Simulation summary

At the r2SCAN level, Co3VY (Fm-3m) shows a mean atomic volume of 14.6 Å³/atom.
At the r²SCAN+rVV10 level, Sn3TiO5 (P21/m) shows a ρ_calc of 5.76 g/cm^3, an energy above the convex hull of competing phases of 52 meV per atom, a cohesive energy per atom of 5.34 eV/atom and a total density of states (TDOS) at E_F of 0.01 per eV per atom.
At the r2SCAN level, Mn2SmGe2 (P21/m) (remark: 4f moments left out) shows a largest atomic magnetic moment of 3.88 Bohr magnetons, a net magnetization of 0.00 T, a magnitude of the spin polarization at the Fermi level of 0.00 % and an energy advantage of parallel spin alignment over the best alternative arrangement of -104.6 meV per magnetic atom. In the lab, Mn2SmGe2 (ThCr2Si2-type body-centred tetragonal, I4/mmm) shows a saturation moment per atom of 0.82 μB (single crystal, SQUID magnetometry).
At the r²SCAN+DMFT at 600 K with a fixed double counting, paramagnetic level, TbCoIn2 (Pmma) (double counting: fixed, bands: r2scan, kelvin: 600) (remark: 4f levels left out; 4f moments left out) shows a DMFT bandgap E_g in the PM phase of 0.0 eV, a largest long-lived local moment of the paramagnet along a single axis from dynamical mean-field theory of 0.71 Bohr magnetons and a largest instantaneous local magnetic moment along one axis from DMFT of 1.56 Bohr magnetons.
At the r2SCAN level, Y2Mo2O7 (Fd-3m) shows a shear modulus of 87 GPa and a Young's modulus of 227 GPa.
According to r2SCAN, CrB2 (Cmmm) has a mean atomic volume of 7.8 Å³/atom. In experiments on CrB2 (P6/mmm), the volume is 7.82 Å³/atom (diffraction).
At the r²SCAN+rVV10 level, Cu3Ti3Sb4 (P-3m1) shows a largest atomic magnetic moment of 0.60 Bohr magnetons, a net magnetization of 0.00 T, a magnitude of the spin polarization at the Fermi level of 0.00 % and an energy advantage of parallel spin alignment over the best alternative arrangement of -5 meV per magnetic atom.
According to HSE06, Ni2N3O3F7 (Cm) has a calculated smallest direct gap of 2.56 eV.
At the r2SCAN level, AlMo3N5 (P2/c) shows a total magnetic moment per atom of 0.00 μB per atom.
According to r2SCAN, TaLiO2 (R3m) has a formation energy per atom of -2.56 eV/atom.
According to r²SCAN+rVV10, HfAl2S5 (P-3m1) (remark: without spin-orbit coupling) has a calculated band gap of 0.00 eV.
At the r2SCAN level, the (023) V4Nb2O9 surface (Cc) (remark: may be polar) shows a γ_surf of 1.51 J m⁻².
At the HSE06 level, KBC2O6 (I-42d) shows a calculated smallest direct gap of 7.19 eV, a ρ_calc of 2.07 g/cm^3 and an energy above the convex hull of competing phases of 6 meV per atom.
At the a learned potential, on a structure that the potential relaxed and DFT didn't level, Hf2Fe7PdP4 (Pm) shows a volume of the MLFF-optimized structure without DFT optimization of 12.58 Å³/atom, a MLFF formation energy E_form of the MLFF-optimised structure without DFT re-optimisation of -0.615 eV/atom and a MLP-predicted formation energy with respect to competing phases for a structure relaxed by the MLP only, without DFT of 107 meV per atom.
At the r²SCAN+rVV10 level, the (010) surface of NaAsSe2 (Pc) shows an E_vac − E_VBM of 5.31 eV.
At the r²SCAN+U level, WMnCo2O6 (R3) shows a mean atomic volume of 11.0 Å³/atom.
According to r2SCAN, Ba2Mn2P3H (Cmcm) has an incompressibility of 48 GPa.
At the r²SCAN+rVV10 level, Ni2CoZrP (Pmmn) shows a mean atomic volume of 13.0 Å³/atom.
According to HSE06 with spin-orbit coupling, SnHgNa2 (P63/mmc) has a HSE06 band gap reduction due to spin-orbit coupling of 0.00 eV and a band gap calculated using HSE06 without spin–orbit coupling of 0.00 eV.
At the r2SCAN level, Os2CaO6 (Pnma) shows a largest atomic magnetic moment of 1.01 Bohr magnetons and a net magnetization of 0.00 T.
According to r²SCAN+U, FeSbO4 (ferric antimonate) (I41md) has a calculated band gap of 1.87 eV.
According to r2SCAN, ScCu3O3 (P2/c) (spin-paired calculation) has a formation energy per atom of -1.64 eV/atom.
According to r²SCAN+rVV10, Nb2MnH2 (P-3) has a largest atomic magnetic moment of 4.06 Bohr magnetons, a net magnetization of 0.26 T, a magnitude of the spin polarization at the Fermi level of 18 % and an energy advantage of parallel spin alignment over the best alternative arrangement of -139 meV per magnetic atom.
At the r²SCAN+rVV10 level, BiZn2Au (P-3m1) shows a ρ_calc of 11.16 g/cm^3, an energy above the convex hull of competing phases of 151 meV per atom, a cohesive energy per atom of 2.43 eV/atom and a total density of states (TDOS) at E_F of 0.29 per eV per atom.
According to r²SCAN+rVV10, SiO2 (R-3) has a mean atomic volume of 16.5 Å³/atom. Experimentally, SiO2 (P3221) has a volume of 12.56 Å³/atom (diffraction).
According to r2SCAN, GaMn4Ti3H (P4/mmm) has a formation energy per atom of -0.24 eV/atom.
At the r2SCAN level, ZnCo2Ti (I4/mmm) shows a formation energy per atom of -0.29 eV/atom.
According to r²SCAN+DMFT at 600 K, paramagnetic, MnMgN2 (I-42d) (double counting: following, bands: r2scan, kelvin: 600) has a DMFT bandgap E_g in the PM phase of 0.0 eV, a DMFT local moment m_loc on long timescales of 1.65 Bohr magnetons and an instantaneous local moment from dynamical mean-field theory of 2.44 Bohr magnetons.
At the r²SCAN+U level, Mo3O6H2 (P21/c) shows a formation energy per atom of -1.75 eV/atom.
At the r2SCAN level, the (11-26) surface of Mg3B2I12 (P-3) shows a γ_surf of 0.07 J m⁻².
According to r²SCAN+U, the (100) VMnF4 surface (Cmmm) has a γ_surf of 0.60 J m⁻².
According to r2SCAN, Os3U2Si (P63/mmc) has an incompressibility of 228 GPa.